DFT results

When Al2 Ga1 In1 O6 [P-3m1, trigonal] is calculated with DFT-PBE, the lattice parameter along the a axis is 3.192 angstrom, the cell parameter along the c axis is 11.96 angstrom, the mass per unit volume is 5.260 g/cm³, the ⟨d<sub>NN</sub>⟩ is 1.933 angstrom, the smallest first-neighbour distance of gallium is 2.086 angstrom and the longest center-to-vertex distance in the Ga coordination polyhedron is 2.086 angstrom. When L10 NiFe [P4/mmm, tetragonal] is calculated with DFT-PBEsol, the lattice parameter along the a axis is 2.473 angstrom, the cell parameter along the c axis is 3.525 angstrom, the mass per unit volume is 8.824 g/cm³, the ⟨d<sub>NN</sub>⟩ is 2.473 angstrom, the smallest first-neighbour distance of nickel is 2.473 angstrom and the longest center-to-vertex distance in the Ni coordination polyhedron is 2.483 angstrom. In experiments on NiFe (P4/mmm), a = 2.533, c = 3.582 Å (tetrataenite, tetraauricupride type, primitive tetragonal cell, Z=1). In experiments on NiFe (tetrataenite, P4/mmm), the density is 8.275 g/cm³ (calculated from cell). When O6 Pb2 Sn1 Zr1 [P4/mmm, tetragonal] (under 9 GPa pressure) is calculated with DFT-PBE, the lattice parameter along the a axis is 4.098 angstrom, the cell parameter along the c axis is 8.119 angstrom, the mass per unit volume is 8.774 g/cm³, the ⟨d<sub>NN</sub>⟩ is 2.199 angstrom and the mean bond length between the Sn site and its 6 nearest neighbours is 2.034 angstrom. When Ba1 O7 Sb2 V2 [R32, rhombohedral] is calculated with PBE+U, the lattice parameter along the a axis is 5.704 angstrom and the cell parameter along the c axis is 25.13 angstrom. When P3 Sn1 [R-3m, rhombohedral] (uniaxially strained by +4.5% along [0001]) is calculated with DFT-PBE, the lattice parameter along the a axis is 7.392 angstrom, the cell parameter along the c axis is 11.26 angstrom, the mass per unit volume is 3.958 g/cm³, the ⟨d<sub>NN</sub>⟩ is 2.349 angstrom, the smallest first-neighbour distance of tin is 2.707 angstrom and the longest center-to-vertex distance in the Sn coordination polyhedron is 3.042 angstrom. Experiment gives unstrained P3 Sn1 (R-3m) a = 7.366 Å (XRD) and a density of 4.1 g/cm³ (273 K). We ran DFT-PBEsol on CsLaAsCl [R3m] and found that its lattice parameter along the a axis is 4.442 angstrom, its cell parameter along the c axis is 24.36 angstrom, its mass per unit volume is 4.573 g/cm³ and its ⟨d<sub>NN</sub>⟩ is 3.122 angstrom. We ran DFT-PBE on PbCdTe2 [P3m1] and found that its lattice parameter along the a axis is 4.699 angstrom, its cell parameter along the c axis is 8.775 angstrom, its mass per unit volume is 5.689 g/cm³ and its ⟨d<sub>NN</sub>⟩ is 2.939 angstrom. We ran DFT-PBE on paraelectric LiNbO<sub>3</sub> and found that its lattice parameter along the a axis is 5.222 angstrom, its cell parameter along the c axis is 13.78 angstrom, its mass per unit volume is 4.525 g/cm³, its ⟨d<sub>NN</sub>⟩ is 1.989 angstrom, its smallest first-neighbour distance of lithium is 1.988 angstrom and its longest center-to-vertex distance in the Li coordination polyhedron is 1.988 angstrom. In experiments on LiNbO3 (R-3c), a = 5.138, c = 13.499 Å (diffraction). In experiments on LiNbO3 (trigonal 3m, R3c), the density is 4.64 g/cm³ (single crystal). We ran DFT-PBEsol on In1 O3 Sc1 [R32, rhombohedral] (under 8 GPa pressure) and found that its lattice parameter along the a axis is 5.351 angstrom, its cell parameter along the c axis is 14.17 angstrom, its mass per unit volume is 5.892 g/cm³, its ⟨d<sub>NN</sub>⟩ is 2.067 angstrom and its mean bond length between the In site and its 6 nearest neighbours is 2.167 angstrom. When N2 O3 Zr3 [Cmcm, orthorhombic] (+2.4% (001) biaxial strain) is calculated with DFT-PBE, the lattice parameter along the a axis is 4.160 angstrom, the unit-cell parameter b is 10.95 angstrom, the cell parameter along the c axis is 10.54 angstrom, the mass per unit volume is 4.838 g/cm³, the ⟨d<sub>NN</sub>⟩ is 2.143 angstrom and the smallest first-neighbour distance of oxygen is 2.123 angstrom. We ran DFT-PBEsol on magnesite (MgCO<sub>3</sub>) [R-3c, rhombohedral] and found that its lattice parameter along the a axis is 4.648 angstrom, its cell parameter along the c axis is 14.88 angstrom, its mass per unit volume is 3.016 g/cm³ and its ⟨d<sub>NN</sub>⟩ is 1.454 angstrom. In the lab, it shows a = 4.633, c = 15.016 Å (magnesite) and a density of 3 g/cm³ (magnesite, 288 to 293 K). We ran PBE+U on Ba4CoRe2O12 [R-3m] and found that its lattice parameter along the a axis is 5.758 angstrom and its cell parameter along the c axis is 28.10 angstrom. In the lab, it shows a = 5.725, c = 27.77 Å (295 K, powder X-ray diffraction).